First-principles data

Q: What does optB88-vdW give for a two-dimensional (2D) nanosheet of ordered Cd₀.₅Zn₀.₅Cl₂ (+2% in-plane biaxial strain)?
A: The strain energy per atom is 4.767 meV per atom and the average in-plane stress σ2D (+ tensile, − compressive) is 0.914 N/m.

Task: estimate the SCAN result for zinc-blende InP [F-43m] (-2% biaxial strain in the (001) plane).
Answer: strain energy per atom 7.062 meV per atom and ⟨σ∥⟩ (tension positive) -2.078 GPa

Q: What does GW (G₀W₀@PBE) give for AlBN2 [P3m1] (-1.2% biaxial strain in the (0001) plane)?
A: The calculated bandgap energy is 5.42 eV.

Q: What does vdW-DF-C09 give for sodium bismuth niobium oxide (Na₂BiNbO₆) [R3, no. 146] (using the Na₂TaNbO₆ cell parameters)?
A: The hole eff. mass (directional harmonic avg.) is 5.162 m_0.

Task: estimate the SCC-DFTB (tight binding) result for hcp Ag [P63/mmc] (-1.2% biaxial strain in the (10-10) plane) (remark: without LO-TO splitting).
Answer: ω_max(Γ) 105 cm⁻¹

Task: estimate the r2SCAN result for vanadium niobium oxide (VNbO₄) [Pmma, no. 51].
Answer: volume per atom 17.6 Å³ per atom

Q: What does GFN1-xTB (tight binding) give for ordered In₀.₅Ga₀.₂₅Al₀.₂₅N [Pm, no. 6]?
A: The volume per atom is 14.9 Å³ per atom.

Task: estimate the PET-OMat-S (machine-learned potential) result for θ-aluminum(III) oxide.
Answer: volume per atom 9.6 Å³ per atom
In experiments on Al2O3 (C2/m), the volume is 9.37 Å³/atom (diffraction).

Task: estimate the GW (G₀W₀@PBE) result for aluminum trihydride (AlH₃) [R3̄c, no. 167] (-2% uniaxial deformation along [0001]).
Answer: calculated smallest direct gap 4.578 eV
As measured, unstrained AlH3 (R-3c) has an optical gap of 3.72 eV (powder, UV-vis diffuse reflectance absorption edge).

Q: What does mBJ give for potassium lanthanum titanium oxide (KLaTi₂O₆) [Amm2, no. 38] (-1% uniaxial deformation along [001])?
A: The calculated bandgap energy is 2.95 eV.

Q: What does r2SCAN+rVV10 give for titanium(IV) oxide (TiO₂) [P4₂/nmc, no. 137]?
A: The volume per atom is 9.7 Å³ per atom.
As measured, TiO2 (P42/mnm) has a volume of 10.39 Å³/atom (diffraction).

Task: estimate the rev-vdW-DF2 result for NbReS₂Se₂ [P6̄m2, no. 187].
Answer: enthalpy of formation -0.62 eV atom⁻¹